Calculated properties

* Ba3Mg2Cu2P4 (P-3m1): PET-MAD-S 1.6 (machine-learned potential) (remark: without LO-TO splitting) highest-frequency Γ mode without LO–TO splitting 330 1/cm
* Sc₂TeS (R3̄m): SevenNet-l3i5 (machine-learned potential) (remark: without LO-TO splitting) highest-frequency Γ mode without LO–TO splitting 311 1/cm
* NaGaAs (C2/m), applied [001]–[010] shear of +3.38%: HSE06 (remark: without LO-TO splitting) highest-frequency Γ mode without LO–TO splitting 265 1/cm
* CaAgZnSi₂ (I4̄m2): HSE06 (remark: without LO-TO splitting) highest-frequency Γ mode without LO–TO splitting 464 1/cm
* thortveitite-type scandium digermanate (C2/m): HSE06 (remark: without LO-TO splitting) highest-frequency Γ mode without LO–TO splitting 1040 1/cm
* lead(II) titanate (Pm3̄m), in the unit cell of PbWO₃: LDA (remark: without LO-TO splitting) highest-frequency Γ mode without LO–TO splitting 448 1/cm [measured: unstrained PbTiO3 (tetragonal, P4mm): highest zone-centre phonon 794 cm⁻¹ (single crystal, A1(LO3) mode, Raman)]
* LaAgGa₂ (R3̄m): PET-OMAD-S (machine-learned potential) (remark: without LO-TO splitting) highest-frequency Γ mode without LO–TO splitting 183 1/cm
* In₆P₃AsSb₂ (P3m1), [11̄00] axis strained uniaxially by -1%: r2SCAN (remark: without LO-TO splitting) highest-frequency Γ mode without LO–TO splitting 319 1/cm
* CaAgAsO4 (Cmcm): PBEsol (remark: without LO-TO splitting) highest-frequency Γ mode without LO–TO splitting 820 1/cm
* GaAl₂BN₄ (Pm): PBEsol (remark: without LO-TO splitting) highest-frequency Γ mode without LO–TO splitting 888 1/cm
* BaWSe₄ (I4₁/amd), (001)-plane biaxial strain: -1%: PBEsol (remark: without LO-TO splitting) highest-frequency Γ mode without LO–TO splitting 320 1/cm
* Zn2PN3 (Cmc21), -1% biaxial strain in the (010) plane: PBEsol (remark: without LO-TO splitting) highest-frequency Γ mode without LO–TO splitting 984 1/cm
* PbSnSSe (R3̄m), (0001)-plane biaxial strain: -3%: PBEsol (remark: without LO-TO splitting) highest-frequency Γ mode without LO–TO splitting 230 1/cm
* Na₂CdSnS₄ (I4̄), applied [110]–[001] shear of +3.38%: PBEsol (remark: without LO-TO splitting) highest-frequency Γ mode without LO–TO splitting 344 1/cm
* MgLaPd₂Ga (I4̄m2): HSE06 (remark: without LO-TO splitting) highest-frequency Γ mode without LO–TO splitting 263 1/cm
* B20 cobalt monosilicide (P2₁3), [111] axis strained uniaxially by +3%: GFN1-xTB (tight binding) (remark: without LO-TO splitting) highest-frequency Γ mode without LO–TO splitting 409 1/cm [measured: unstrained CoSi (P213): highest zone-centre phonon 420 cm⁻¹ (single crystal, infrared reflectivity)]
* Cu2La2Sb2N (I4/mmm): PBEsol (remark: without LO-TO splitting) highest-frequency Γ mode without LO–TO splitting 538 1/cm
* In₃GaSbAs₃ (R3m): PBEsol (remark: without LO-TO splitting) highest-frequency Γ mode without LO–TO splitting 245 1/cm
* Ta2CuAl (I4/mmm): LDA (remark: without LO-TO splitting) highest-frequency Γ mode without LO–TO splitting 374 1/cm
* V₂MoCr (Fm3̄m): MACE-MPA-0 (machine-learned potential) (remark: without LO-TO splitting) highest-frequency Γ mode without LO–TO splitting 263 1/cm
* Mg₃CdZn₂S₆ (P3m1): r2SCAN (remark: without LO-TO splitting) highest-frequency Γ mode without LO–TO splitting 406 1/cm
* Cu3Sn (P63/mmc), +2% biaxial strain in the (0001) plane, other dimensions held: r2SCAN (remark: without LO-TO splitting) highest-frequency Γ mode without LO–TO splitting 211 1/cm
* Sn₂Si₃C₃ (Pm), (100)-plane biaxial strain: +1%: PET-MAD-S 1.6 (machine-learned potential) (remark: without LO-TO splitting) highest-frequency Γ mode without LO–TO splitting 1067 1/cm
* GeSi₃ (P4̄m2), (001)-plane biaxial strain: -0.75%: PBEsol (remark: without LO-TO splitting) highest-frequency Γ mode without LO–TO splitting 491 1/cm [measured: Si0.75Ge0.25 (diamond-type random alloy, Fd-3m): highest zone-centre phonon 502 cm⁻¹ (film, 300 K, Raman scattering)]
* Cr₅S₄ (I4/m): r2SCAN (remark: not the ground state; doubtful; without LO-TO splitting) highest-frequency Γ mode without LO–TO splitting 326 1/cm
* CdZn₃Se₃Te (R3m), in the unit cell of MgZn₃Se₃Te: PBEsol (remark: without LO-TO splitting) highest-frequency Γ mode without LO–TO splitting 237 1/cm
* In₂Al₂NAs₃ (P4̄m2): BEEF-vdW (remark: without LO-TO splitting) highest-frequency Γ mode without LO–TO splitting 400 1/cm
* gallium monophosphide: PET-OMAD-S (machine-learned potential) (remark: without LO-TO splitting) highest-frequency Γ mode without LO–TO splitting 348 1/cm [measured: highest zone-centre phonon 367 cm⁻¹ (zinc blende, Raman spectroscopy)]
* InGaN₂ (R3m): PBEsol (remark: without LO-TO splitting) highest-frequency Γ mode without LO–TO splitting 682 1/cm
* NaCl₂F (P4/mmm): PET-MAD-S 1.6+D3(BJ) (machine-learned potential) (remark: without LO-TO splitting) highest-frequency Γ mode without LO–TO splitting 498 1/cm
* Sc2O2Te (P-3m1): SevenNet-0 (machine-learned potential) (remark: without LO-TO splitting) highest-frequency Γ mode without LO–TO splitting 447 1/cm
* ScLiSe2 (R3m): PET-OMAD-S (machine-learned potential) (remark: without LO-TO splitting) highest-frequency Γ mode without LO–TO splitting 413 1/cm